At the GLLB-SC level, BBe₂F₂O₃Rb in R32 (at the lattice parameters of CsBe₂BO₃F₂) shows a theoretical minimum direct energy gap of 10.48 eV. As measured, unstrained BBe2F2O3Rb (R32) has an optical gap of 8.18 eV (UV absorption edge).
At the r²SCAN level, KLiSO4 in P63 shows a theoretical minimum direct energy gap of 6.012 eV.
At the r²SCAN level, rock-salt germanium telluride shows a theoretical minimum direct energy gap of 0.410 eV.
At the HSE06 level, GeSi5 in C2/m (+1% uniaxial strain along [010]) shows a theoretical minimum direct energy gap of 1.297 eV.
At the GW (G0W0 from PBE) level, A-type lutetium oxide in P3̄m1 (remark: doubtful) shows a theoretical minimum direct energy gap of 4.250 eV. In the lab, Lu2O3 (Ia-3) shows a band gap of 5.5 eV (optical edge).
According to HSE06@PBE, a free-standing 2D crystal of Cl₄F₂Zr₃ has a theoretical minimum direct energy gap of 1.960 eV.
According to GW (G0W0 from PBE), NaCl-type thallium iodide ((001) in-plane biaxial strain of +0.5%) has a theoretical minimum direct energy gap of 3.363 eV. In experiments on unstrained TlI (Cmcm), the band gap is 2.8 eV.
According to r²SCAN, platinum(II) sulfide in P4₂/m (at the lattice parameters of PdS) has a theoretical minimum direct energy gap of 0.457 eV. As measured, PtS (tetragonal, B17, P42/mmc) has a band gap of 0.64 eV (polycrystal, thermal gap, p-type).
According to PBE+D3, AuBr in P42/ncm (-1.2% biaxial strain in the (001) plane) has a theoretical minimum direct energy gap of 1.397 eV.
According to optB86b-vdW, a sheet of InGaS2 has a theoretical minimum direct energy gap of 2.080 eV.
According to PBE, hexagonal diamond Si in P63/mmc has a theoretical minimum direct energy gap of 0.997 eV. In the lab, Si (Fd-3m) shows a smallest direct gap of 3.48 eV.
At the HSE06@PBE level, Al₂O₅Zn₂ in P6₃/mmc shows a theoretical minimum direct energy gap of 4.049 eV.
At the BLYP level, Al₄As₅Ga in Cm shows a theoretical minimum direct energy gap of 1.606 eV.
At the HSE03 level, a free-standing 2D crystal of AsBiSe₂Te (strained -1% along both in-plane axes) shows a theoretical minimum direct energy gap of 1.514 eV.
At the GW (G0W0 from PBE) level, Al₃B₂GaN₆ in P3m1 shows a theoretical minimum direct energy gap of 4.921 eV.
According to SCAN, BiO₆Pb₂Sc in Fm3̄m has a theoretical minimum direct energy gap of 2.082 eV.